[DFT-PBE] TiSrO3 [P4mm]: volume = 12.3 Å3/atom; vs measured: TiSrO3 (Pm-3m): volume = 11.91 Å³/atom (diffraction)
[DFT-PBEsol] Ti3ZrSi4 [Pmmm], +2% uniaxial strain along [100], other dimensions held: D(E) averaged from about 0.2 eV below to about 0.2 eV above EF = 0.580 states/eV per atom, energy relative to the unstrained structure = 3.457 meV per atom, longitudinal stress in uniaxial tension (+) or compression (−) = 3.921 GPa
[PET-OMat-S (machine-learned potential)] Ta2AlN3 [Immm], at 8 GPa: volume = 9.8 Å3/atom
[DFT-PBE] In3PAsN [Pm]: density = 5.477 g/cc, mean NN distance = 2.381 Å, unit cell dimension a = 7.040 Å, b-axis lattice constant = 4.048 Å, c = 9.881 Å, conventional unit cell angle β = 90.35 degrees
[PET-OMAD-S (machine-learned potential)] TiCs4Se4 [P-43m] (remark: without LO-TO splitting): maximum zone-center phonon frequency (no LO-TO splitting) = 326 cm-1
[mBJ] AlMnO3 [P-1]: largest local magnetic moment (spin contribution) = 3.630 Bohr magnetons
[WC] PbTeO3 [P21/m], +1% uniaxial strain along [010]: calculated Eg = 2.45 eV
[GFN1-xTB (tight binding)] SnSi3C4 [Pmm2]: Hill-averaged shear modulus GH = 117.9 GPa, Young's modulus (Voigt–Reuss–Hill average) = 293.6 GPa, polycrystalline Poisson's ratio ν (Hill average) = 0.246, estimated Vickers hardness (empirical correlation) = 17.80 GPa, polycrystalline P-wave velocity = 8.859 km s⁻¹
[MACE-MPA-0 (machine-learned potential)] BiCuTe2 [Pnma]: softest optical mode frequency at q = 0 (negative if unstable) = 17.77 cm-1
[SevenNet-l3i5 (machine-learned potential)] cubic CsO4Cl [F-43m], +1.2% biaxial strain in the (111) plane: volume = 22.2 Å3/atom; vs measured: unstrained CsO4Cl (F-43m): volume = 21.01 Å³/atom (diffraction)
[DFT-PBEsol] SiWO5 [Amm2]: density = 6.036 g/cc, mean NN distance = 1.815 Å, unit cell dimension a = 3.652 Å, b-axis lattice constant = 3.670 Å, c = 11.98 Å, mean Si-site bond distance (CN = 5) = 1.826 Å
[GFN1-xTB (tight binding)] In2PAs [P3m1], -1.5% uniaxial strain along [0001], other dimensions held: softest optical mode frequency at q = 0 (negative if unstable) = 26.53 cm-1
[GFN1-xTB (tight binding)] 3C-GaP: volume = 22.5 Å3/atom; vs measured: volume = 20.24 Å³/atom (diffraction)
[PET-OMAD-S (machine-learned potential)] Cd4Zn2S5Te [P3m1]: Hill-averaged shear modulus GH = 18.70 GPa, Young's modulus (Voigt–Reuss–Hill average) = 50.77 GPa, elastic modulus C11 = 88.70 GPa, elastic modulus C12 = 45.42 GPa, elastic modulus C13 = 41.24 GPa, elastic modulus C33 = 100.9 GPa
[PET-OMAD-S (machine-learned potential)] L10 GaTi: softest optical mode frequency at q = 0 (negative if unstable) = 192.9 cm-1
[DFT-PBE] cubic ZrBaO3 [Pm-3m]: calculated Eg^dir = 3.452 eV; vs measured: smallest direct gap = 4.89 eV (cubic perovskite, UV-visible transmittance)